Crystal; Space group; Case; Method; Remark; Result; observed
SnSi3; P3m1, trigonal; (11-20) surface, 6.0 Å film, hydrogen-capped; r2SCAN; -; surface energy γ relative to the bulk crystal and gas-phase H2 0.121 J/m2; -
SnGeSeTe; Pm, monoclinic; -; r2SCAN+rVV10; -; mean interlayer spacing ⟨d⟩ 5.744 Å; -
Sc3GaB2N6; Cm, monoclinic; -; PBE; -; "density ρ 3.970 g/cc; average nearest-neighbour interatomic distance 1.782 Å; unit-cell parameter a 11.42 Å; b 3.182 Å; lattice parameter c 7.276 Å; conventional unit-cell parameter β 101.0 degrees"; -
AlIn5Pt3; P3m1, trigonal; neutral missing Al atom, 36-atom cell; PBE; -; mean density of states in a window of roughly ±0.4 eV centred on E_F 0.395 states/eV per atom; -
Cs4CaPbSn2Br12; I4/mmm; -; PBE; -; m_e* 0.22 mₑ; -
In2Sc3N5; C2/m, monoclinic; -; LDA (VWN); -; "computed largest energy gap near the Fermi level 1.313 eV; computed energy of the lowest unoccupied state relative to the highest occupied state 1.313 eV"; -
Mo4Ti3; C2/m, monoclinic; -; PBE; -; mean density of states in a window of roughly ±0.2 eV centred on E_F 1.108 states/eV per atom; -
calcite lutetium borate; R-3c, rhombohedral; -; PBE; -; "unit-cell parameter a 4.921 Å; lattice parameter c 16.20 Å; density ρ 6.853 g/cc; average nearest-neighbour interatomic distance 1.558 Å; mean separation ⟨d⟩ between lutetium and its 6 closest neighbors 2.234 Å"; "a = 4.914, c = 16.21 Å (powder diffraction); LuBO3 (phase not stated): density 6.9 g/cm³"
Ni2GeSi; Pmn2_1, orthorhombic; -; PBE; -; wavenumber of the lowest-lying optical phonon at the Brillouin zone centre (negative if imaginary) 119.2 1/cm; -
Co6Ir; C2/m, monoclinic; (100) surface, 8.2 Å film; PBEsol; -; magnetization M 1.50 μB/atom; -
In2NiLi3Mg2; P-4m2, tetragonal; -; PBEsol; -; volume per atom 16.7 A^3/atom; -
ZrSeTe; -; Y substituting for Zr in a sheet, 25% Y; PBEsol; -; E_vac − E_F 5.46 eV; -
2H-WSSe; -; two-dimensional structure, 3 layers; r2SCAN+rVV10; -; m_e* 0.33 mₑ; -
ferroelectric lithium tantalate; -; N at the O position, 16.7% N; r2SCAN; -; "unit-cell parameter a 5.173 Å; lattice parameter c 13.95 Å; mean dopant–neighbour distance over the 4 closest atoms 2.157 Å; relative change in volume per atom 2.368 %"; -
2H-molybdenum disulfide; P6_3/mmc, hexagonal; W at the Mo position, under +2.4% of biaxial strain in the (0001) plane, 1 in 8; PBE0@PBE; -; "computed largest energy gap near the Fermi level 1.752 eV; computed energy of the lowest unoccupied state relative to the highest occupied state 1.752 eV"; -
Re4Y2SiGeC2; Amm2, orthorhombic; -; PET-OMat-S (machine-learned potential); -; volume per atom 16.0 A^3/atom; -
TlSe-type TlInS2; I4/mcm; (100) surface, 15.5 Å film; r2SCAN; -; "average nearest-neighbour interatomic distance 2.695 Å; separation of the film's two opposite outermost atomic planes 14.32 Å; smallest interatomic separation 2.466 Å"; -
Cu3Pt; C2/m, monoclinic; (010) surface, 5.4 Å film; PBEsol; -; mean density of states in a window of roughly ±0.2 eV centred on E_F 0.376 states/eV per atom; -
defect stannite ZnIn2Se4; I-42m; (101) surface, 15.3 Å film; PBEsol; -; surface energy 0.50 J/m2; -
TiSiO4; Cmmm; -; SCAN; -; direction-averaged hole mass m_h (harmonic mean) 1.808 mₑ; -
SnSi2Ge3; P3m1, trigonal; (11-20) surface, 6.1 Å film, hydrogen-capped; SevenNet-l3i5 (machine-learned potential); -; surface energy γ relative to the bulk crystal and gas-phase H2 0.389 J/m2; -
Ge3Sn; P3m1; -; r2SCAN; -; volume per atom 25.8 A^3/atom; -
NbVC2; P-6m2, hexagonal; neutral Nb-on-vanadium antisite defect, 36-atom cell, from the pure elements; r2SCAN; doubtful: it includes the strain energy of another functional's geometry; E_f 0.18 eV; -
CrTa3Te3Se5; -; two-dimensional structure; LDA; -; "mean density of states in a window of roughly ±0.4 eV centred on E_F 0.388 states/eV per atom; DOS spin polarization near E_F 14.21 %; maximum local spin moment 1.420 Bohr magnetons; alloy formation energy referenced to the corresponding Ta3CrSe8 and Ta3CrTe8 sheets 2.164 meV atom⁻¹"; -